First-principles data

DFT-r2SCAN run on BaMg₅Al₂ in Immm, orthorhombic, Zn replacing Al, 1 in every 16 substituted finished: a-axis lattice constant = 4.591 Å, b lattice parameter = 8.325 Å, cell parameter along the c axis = 10.98 Å, mean distance between the dopant and its 7 nearest neighbours = 2.841 Å, ΔV_atom/V_atom = -0.300 %
DFT-r2SCAN run on Hf₃Si₂ in P4/mbm, tetragonal, Zn replacing Si, 1 in every 12 substituted finished: a-axis lattice constant = 7.034 Å, cell parameter along the c axis = 3.635 Å, mean distance between the dopant and its 9 nearest neighbours = 2.760 Å, ΔV_atom/V_atom = 0.270 %
DFT-r2SCAN run on Ru₄Cu₃Al₇ in P4/mmm, tetragonal, Ga replacing Al (site 3 of 4), 14.3% Ga substitution finished: a-axis lattice constant = 3.052 Å, cell parameter along the c axis = 19.82 Å, mean distance between the dopant and its 14 nearest neighbours = 2.752 Å, ΔV_atom/V_atom = 0.232 %
DFT-PBEsol run on FeIr4ZnGa2 in P4/mmm, Sn substituting for Ga (site 1 of 2), 1 in 8 finished: a-axis lattice constant = 4.263 Å, cell parameter along the c axis = 6.019 Å, mean distance between the dopant and its 8 nearest neighbours = 2.669 Å, ΔV_atom/V_atom = 1.525 %
DFT-r2SCAN run on Pb₃Sn₃S₄Se₂ in P1̄, triclinic finished: a-axis lattice constant = 4.215 Å, b lattice parameter = 8.444 Å, cell parameter along the c axis = 9.438 Å
DFT-r2SCAN run on SrIr₄Ga₂Ge₄ in I4̄2m, tetragonal finished: a-axis lattice constant = 6.685 Å, cell parameter along the c axis = 8.932 Å, density = 10.70 g/cm^3, mean distance to the closest neighbouring atom = 2.495 Å, minimum interatomic distance = 2.370 Å
DFT-r2SCAN run on TiAg₅ in P4/mmm, tetragonal finished: a-axis lattice constant = 2.890 Å, cell parameter along the c axis = 12.31 Å, density = 9.482 g/cm^3, mean distance to the closest neighbouring atom = 2.887 Å, average distance between Ti and its 12 nearest neighbours = 2.886 Å
DFT-r2SCAN run on BiO2 in Pnna, N substituting for O (2-fold site), 1 in 32 finished: a-axis lattice constant = 5.766 Å, b lattice parameter = 12.10 Å, cell parameter along the c axis = 5.115 Å, mean distance between the dopant and its 2 nearest neighbours = 2.203 Å, ΔV_atom/V_atom = -0.134 %
DFT-PBEsol run on Ga₈Sn in I4/mmm, tetragonal finished: a-axis lattice constant = 8.692 Å, cell parameter along the c axis = 4.515 Å, density = 6.586 g/cm^3, mean distance to the closest neighbouring atom = 2.830 Å, minimum interatomic distance = 2.774 Å
DFT-r2SCAN run on TiPdNiGa in F-43m finished: a-axis lattice constant = 6.042 Å
DFT-PBEsol run on Mn₃Fe₃PtNi in P4mm, tetragonal, vanadium replacing Mn (next to 4 Fe, 4 Mn and 4 Ni), 1 in every 12 substituted (remark: doubtful) finished: a-axis lattice constant = 3.550 Å, cell parameter along the c axis = 7.095 Å, mean distance between the dopant and its 12 nearest neighbours = 2.505 Å, ΔV_atom/V_atom = 0.319 %
DFT-r2SCAN run on CaPd2Sn in P63/mmc finished: a-axis lattice constant = 4.566 Å, cell parameter along the c axis = 9.208 Å
rVV10 run on TlBr₂I in C2/m, monoclinic finished: a-axis lattice constant = 10.48 Å, b lattice parameter = 4.821 Å, cell parameter along the c axis = 5.806 Å
DFT-PBEsol run on Pd₃Ni in I4/mmm, tetragonal finished: a-axis lattice constant = 3.790 Å, cell parameter along the c axis = 7.607 Å
r²SCAN+rVV10 run on NbNiTe₅ in P2₁/m, monoclinic finished: a-axis lattice constant = 3.689 Å, b lattice parameter = 15.10 Å, cell parameter along the c axis = 6.934 Å
DFT-HSE06 run on CaAg₂S₂ in P3̄m1, trigonal finished: a-axis lattice constant = 4.198 Å, cell parameter along the c axis = 6.845 Å, density = 5.085 g/cm^3, mean distance to the closest neighbouring atom = 2.682 Å, minimum interatomic distance = 2.633 Å
rVV10 run on ordered MoVS₁.₅Te₂.₅ in P3m1, trigonal finished: a-axis lattice constant = 3.463 Å, cell parameter along the c axis = 26.68 Å
DFT-r2SCAN run on ScPdGa4 in P21/m finished: a-axis lattice constant = 4.101 Å, b lattice parameter = 6.666 Å, cell parameter along the c axis = 7.752 Å
DFT-r2SCAN run on Ba₂Au₃Sn₄As in P4̄m2, tetragonal finished: a-axis lattice constant = 4.969 Å, cell parameter along the c axis = 10.81 Å
HSE06+D3 run on Ti₂SnPtSe₈ in C2/m, monoclinic finished: a-axis lattice constant = 14.19 Å, b lattice parameter = 3.640 Å, cell parameter along the c axis = 12.34 Å, density = 6.216 g/cm^3, mean distance to the closest neighbouring atom = 2.548 Å, cell angle beta (conventional cell) = 119.1 °
DFT-r2SCAN run on Ti6Al7 in R-3m, Zn substituting for Al (6-fold site), 1 in 28 finished: a-axis lattice constant = 5.136 Å, cell parameter along the c axis = 27.30 Å, mean distance between the dopant and its 6 nearest neighbours = 2.564 Å, ΔV_atom/V_atom = -0.258 %
DFT-r2SCAN run on Ba3MoO6 in R-3, W substituting for Mo (site 2 of 2), 1 in 4 finished: a-axis lattice constant = 10.31 Å, cell parameter along the c axis = 11.99 Å, mean distance between the dopant and its 6 nearest neighbours = 1.946 Å, ΔV_atom/V_atom = 0.151 %
DFT-r2SCAN run on MgGa₂ in I4/mmm, tetragonal, In replacing Mg, 1 in every 9 substituted finished: a-axis lattice constant = 3.035 Å, cell parameter along the c axis = 12.09 Å, mean distance between the dopant and its 12 nearest neighbours = 3.023 Å, ΔV_atom/V_atom = 1.313 %
DFT-HSE06 run on SrI₄ in P1̄, triclinic finished: a-axis lattice constant = 6.357 Å, b lattice parameter = 8.969 Å, cell parameter along the c axis = 9.352 Å
DFT-PBEsol run on C15 Mg₂Th, Er replacing Th, 1 in every 8 substituted finished: a-axis lattice constant = 8.467 Å, mean distance between the dopant and its 16 nearest neighbours = 3.559 Å, ΔV_atom/V_atom = 0.245 %
DFT-r2SCAN run on CsKGeF6 in C2 finished: a-axis lattice constant = 6.195 Å, b lattice parameter = 10.73 Å, cell parameter along the c axis = 5.666 Å, density = 3.163 g/cm^3, mean distance to the closest neighbouring atom = 2.036 Å, average distance between Ge and its 6 nearest neighbours = 1.815 Å
DFT-r2SCAN run on MgCu₂GeTe₄ in I4̄2m, tetragonal, As replacing Te, 25% As substitution finished: a-axis lattice constant = 6.017 Å, cell parameter along the c axis = 11.80 Å, mean distance between the dopant and its 4 nearest neighbours = 2.430 Å, ΔV_atom/V_atom = -6.192 %
DFT-PBEsol run on Fe2Pt5Ge in Pbam, Al substituting for Ge, 1 in 4 finished: a-axis lattice constant = 5.423 Å, b lattice parameter = 10.67 Å, cell parameter along the c axis = 3.928 Å, mean distance between the dopant and its 12 nearest neighbours = 2.711 Å, ΔV_atom/V_atom = -0.210 %
DFT-r2SCAN run on Ti₃Ni₄ in R3̄, rhombohedral finished: a-axis lattice constant = 11.16 Å, cell parameter along the c axis = 5.005 Å; vs experiment: a = 11.24, c = 5.077 Å (diffraction)
DFT-r2SCAN run on CoB₂O₄ in C2/c, monoclinic, Ga replacing Co, 25% Ga substitution (remark: not the ground state) finished: a-axis lattice constant = 9.354 Å, b lattice parameter = 5.524 Å, cell parameter along the c axis = 4.406 Å, mean distance between the dopant and its 6 nearest neighbours = 2.044 Å, ΔV_atom/V_atom = 0.542 %
DFT-r2SCAN run on Cu₂GeS₃ in Imm2, orthorhombic, Na replacing Ge, 1 in every 5 substituted finished: a-axis lattice constant = 3.751 Å, b lattice parameter = 11.18 Å, cell parameter along the c axis = 5.332 Å, mean distance between the dopant and its 4 nearest neighbours = 2.590 Å, ΔV_atom/V_atom = 1.823 %
DFT-r2SCAN run on RbZnP in P6̄m2, hexagonal finished: a-axis lattice constant = 4.077 Å, cell parameter along the c axis = 5.441 Å